{"formula": "HfTiCr2N4", "sg": "P2/m", "xc": "WC", "electronic DOS in a window of about ±0.2 eV centered on the Fermi energy [states/eV per atom]": 0.241, "degree of spin polarisation around E_F [%]": -69.81, "largest local magnetic moment (spin contribution) [μB]": 2.310}
{"formula": "Ge1 Ni3 Si1", "sg": "Cmcm, #63", "case": "+3% shear strain between [001] and [100]", "xc": "GGA-PBEsol", "electronic DOS in a window of about ±0.2 eV centered on the Fermi energy [states/eV per atom]": 0.403, "E_strain [meV/atom]": 3.746, "shear stress [GPa]": 3.305}
{"formula": "Nb1 S1 Se1", "case": "sheet, +1.5% biaxial strain in its plane", "xc": "DFT-LDA", "electronic DOS in a window of about ±0.2 eV centered on the Fermi energy [states/eV per atom]": 0.920, "E_strain [meV/atom]": 6.012, "avg. in-plane σ_2D (tension > 0) [N/m]": 2.014}
{"formula": "Mo1 Nb1 P3 Ta1", "sg": "R3, #146", "xc": "GGA-PBEsol", "electronic DOS in a window of about ±0.2 eV centered on the Fermi energy [states/eV per atom]": 0.417}
{"formula": "Co1 O1 Pt1 Se1", "sg": "R3m, #160", "case": "+3% uniaxial strain along [11-20], other dimensions held", "xc": "GGA-PBE", "remark": "doubtful", "electronic DOS in a window of about ±0.2 eV centered on the Fermi energy [states/eV per atom]": 0.462}
{"formula": "In5Sn", "sg": "R32", "xc": "GGA-PBEsol", "electronic DOS in a window of about ±0.2 eV centered on the Fermi energy [states/eV per atom]": 0.458}
{"formula": "MnO2", "sg": "P42/mnm", "case": "on the lattice of TcO2", "xc": "GGA-PBEsol", "electronic DOS in a window of about ±0.2 eV centered on the Fermi energy [states/eV per atom]": 0.397, "degree of spin polarisation around E_F [%]": 77.91, "largest local magnetic moment (spin contribution) [μB]": 2.675, "measured": "unstrained MnO2 (P42/mnm): ordered moment 2.34 μB (for Mn)"}
{"formula": "AlB2-type YB2", "sg": "P6/mmm", "case": "+1% biaxial strain in the (0001) plane", "xc": "GGA-PBE", "electronic DOS in a window of about ±0.2 eV centered on the Fermi energy [states/eV per atom]": 0.318, "Fermi-surface average of v_F [10⁵ m/s]": 6.038, "E_strain [meV/atom]": 2.677, "⟨σ_∥⟩ (tension positive) [GPa]": 3.740}
{"formula": "Co3 Cu3 Sn2", "sg": "Pmm2, #25", "case": "-0.75% uniaxial strain along [010]", "xc": "GGA-PBEsol", "electronic DOS in a window of about ±0.2 eV centered on the Fermi energy [states/eV per atom]": 0.910, "degree of spin polarisation around E_F [%]": -40.91, "largest local magnetic moment (spin contribution) [μB]": 0.947, "E_strain [meV/atom]": 0.396, "uniaxial stress (tension positive) [GPa]": -1.183}
{"formula": "Ag2GaBSi2", "sg": "P-6m2", "xc": "DFT-LDA", "electronic DOS in a window of about ±0.2 eV centered on the Fermi energy [states/eV per atom]": 0.207}
{"formula": "bcc Ta", "case": "+1.5% biaxial strain in the (110) plane", "xc": "DFT-LDA", "electronic DOS in a window of about ±0.2 eV centered on the Fermi energy [states/eV per atom]": 1.415, "Fermi-surface average of v_F [10⁵ m/s]": 5.728}
{"formula": "Hg1 Sr1", "sg": "Pm-3m, #221", "case": "on the lattice of CaHg", "xc": "GGA-PBE", "electronic DOS in a window of about ±0.2 eV centered on the Fermi energy [states/eV per atom]": 0.559, "Fermi-surface average of v_F [10⁵ m/s]": 6.834, "Hill shear modulus [GPa]": 23.66, "Young's modulus (Voigt–Reuss–Hill average) [GPa]": 62.45, "elastic constant C11 [GPa]": 76.76, "elastic constant C12 [GPa]": 48.31}